Crystal	Space group	System	Functional	Result	measured
Sr2Ca2SiGeO8	No. 5	-	MACE-MPA-0 (machine-learned potential)	bulk modulus B 85 GPa	-
MgAl4As4Se	No. 160	-	PBEsol	lowest zone-center optical phonon frequency (negative if imaginary) 37.99 1/cm; average ε∞ 8.576; long-wavelength index of refraction (isotropic average) 2.929	-
B8 aluminum arsenide	-	+1% uniaxial strain along [0001]	HSE06	calculated band gap 0.0 eV	unstrained AlAs (zinc blende, F-43m): band gap 2.1 eV (photoresponse of surface barrier contact)
NaBa4CuC2O10	I-42m	-	PBEsol	εs 14	-